[r2SCAN] Hf2MnCo3 (space group R-3m, #166), -1.5% biaxial strain in the (0001) plane: total magnetic moment per atom = 0.90 μ_B/atom
[mBEEF] Co3Pt (space group I4/mmm, #139): total magnetic moment per atom = 1.53 μ_B/atom
[HSE06] vanadium monotelluride (VTe) (space group Cmcm, #63), +1.2% uniaxial strain along [100]: total magnetic moment per atom = 0.00 μ_B/atom
[BLYP] ScMn2P2 (space group I4/mmm): total magnetic moment per atom = 0.32 μ_B/atom
[r2SCAN] RuCoNi2Al4 (space group Amm2, #38): total magnetic moment per atom = 0.12 μ_B/atom
[PBEsol+SOC] UCoSn5 (space group P4/mmm, #123) (remark: doubtful): total magnetic moment per atom = 0.00 μ_B/atom
[r2SCAN] RbV4O9 (space group Ama2, #40): total magnetic moment per atom = 0.21 μ_B/atom
[PBEsol] LuNi5 (space group P6/mmm, #191): total magnetic moment per atom = 0.24 μ_B/atom
[r2SCAN] SmAgAuGa2 (space group P4/nmm): total magnetic moment per atom = 1.19 μ_B/atom
[PBEsol] Sc2Ru3Co (space group R-3m, #166), +2% uniaxial strain along [0001]: total magnetic moment per atom = 0.06 μ_B/atom
[PBE0] CaMn3SiGe3O12 (space group R-3, #148) (remark: not the ground state): total magnetic moment per atom = 0.75 μ_B/atom
[B1WC] Cs2NaMnH6 (space group P-3m1, #164), +3% biaxial strain in the (0001) plane: total magnetic moment per atom = 0.20 μ_B/atom
[mBEEF] Pd9Ni2Au (space group P4/mmm), at 3 GPa: total magnetic moment per atom = 0.39 μ_B/atom
[PBEsol] manganese monotelluride (MnTe) (space group I4/m, #87), on the lattice of NiTe: total magnetic moment per atom = 1.21 μ_B/atom
[MS-B86bl] Ruddlesden–Popper Sr3V2O7, at 4.5 GPa: total magnetic moment per atom = 0.17 μ_B/atom
[PBEsol] SrCaNi4F12 (space group C2/m, #12), +2% biaxial strain in the (001) plane, other dimensions held: total magnetic moment per atom = 0.44 μ_B/atom
[r2SCAN] MnFe3PtNi3 (space group Cm, #8), +1.2% shear strain between [010] and [001] (remark: not the ground state): total magnetic moment per atom = 1.91 μ_B/atom
[PBEsol+SOC] VFeIrNi (space group Pmmm, #47), -1% biaxial strain in the (001) plane (remark: doubtful): total magnetic moment per atom = 0.37 μ_B/atom
[PBEsol] CaMgCo2Si2 (space group P-3m1, #164): total magnetic moment per atom = 0.09 μ_B/atom
[vdW-DF] MnFe2Pd2Ni7 (space group Pmm2, #25), -1.5% biaxial strain in the (001) plane: total magnetic moment per atom = 1.18 μ_B/atom
[r2SCAN] VCrFe4 (space group F-43m, #216) (remark: doubtful): total magnetic moment per atom = 1.87 μ_B/atom
[AM05+SOC] full-Heusler TiCo2Ga: total magnetic moment per atom = 0.24 μ_B/atom [experiment: saturation moment per atom = 0.1875 μB]
[PBEsol] CoPd (space group R-3m, #166): total magnetic moment per atom = 1.07 μ_B/atom [experiment: CoPd (Fm-3m): saturation moment per atom = 1.16 μB (extrapolated to 0 K and infinite field, magnetic induction)]
[LDA] NbMnPd6 (space group P4/mmm), at 10 GPa: total magnetic moment per atom = 0.56 μ_B/atom
[PBEsol] MoFe2Pt3 (space group P4/mmm, #123), -2.4% biaxial strain in the (001) plane, other dimensions held: total magnetic moment per atom = 1.03 μ_B/atom
[AM05] MnReIr8 (space group P4/m, #83), spins 120° spiral: total magnetic moment per atom = 0.00 μ_B/atom
[TASK] Fe3Sn2 (space group R-3m, #166): total magnetic moment per atom = 1.49 μ_B/atom [experiment: net moment = 1.18 μB/atom (roughly, at 5 K)]
[LDA] CoNi2Cu3Al6 (space group Pm, #6): total magnetic moment per atom = 0.00 μ_B/atom
[PBEsol] Eu2O2Se (space group P-3m1, #164), +4.5% uniaxial strain along [11-20], other dimensions held: total magnetic moment per atom = 2.40 μ_B/atom
[r2SCAN+D3(BJ)] V2WMoS8 (space group Imm2, #44): total magnetic moment per atom = 0.16 μ_B/atom
[r2SCAN] Ta2CrSi2C5 (space group P3m1): total magnetic moment per atom = 0.17 μ_B/atom
[r2SCAN+D3(BJ)] SnV2S5Te (space group P3m1, #156), +1.5% biaxial strain in the (0001) plane: total magnetic moment per atom = 0.22 μ_B/atom